Simulation summary

We ran r²SCAN on SbCuS2 (space group P3m1, no. 156) and found that its formation energy per atom is -0.25 eV atom⁻¹. Experimentally, SbCuS2 (Pnma) has a formation enthalpy of -127 kJ/mol (at 298 K, by electromotive force measurements). We ran GGA-PBE on YRh2Ge2 (space group I4/mmm, no. 139) and found that its density of electronic states g(E) within roughly 0.2 eV on either side of the Fermi level is 0.513 states/eV per atom. We ran GGA-PBEsol on L12 LaPd3 (space group Pm-3m, no. 221) (biaxially strained by -3.6% in the (001) plane) and found that its atomic volume is 17.3 Å³ per atom. In the lab, unstrained LaPd3 (Pm-3m) shows a volume of 18.98 Å³/atom (diffraction). When antifluorite Na2O (2.5 GPa) is calculated with GGA-PBEsol, the atomic volume is 13.4 Å³ per atom. Experiment gives Na2O (Fm-3m) at ambient pressure a volume of 14.25 Å³/atom (diffraction). We ran LDA on LaIrSi3 (space group I4mm, no. 107) and found that its density of electronic states g(E) within roughly 0.2 eV on either side of the Fermi level is 0.324 states/eV per atom. We ran GGA-PBE on C54 TiSi2 (space group Fddd, no. 70) (+0.75% strain applied along the [010] axis) and found that its density of electronic states g(E) within roughly 0.2 eV on either side of the Fermi level is 0.375 states/eV per atom, its ΔE vs. the undeformed cell is 0.673 meV atom⁻¹ and its longitudinal stress in uniaxial tension (+) or compression (−) is 2.220 GPa. When delta-WN (space group P-6m2) is calculated with GGA-PBEsol, the atomic volume is 10.1 Å³ per atom. Experimentally, WN (P-6m2) has a volume of 10.23 Å³/atom (diffraction). When MgGeN2 (space group R3m, no. 160) (biaxially strained by -2.4% in the (0001) plane) is calculated with GGA-PBEsol, the atomic volume is 11.5 Å³ per atom.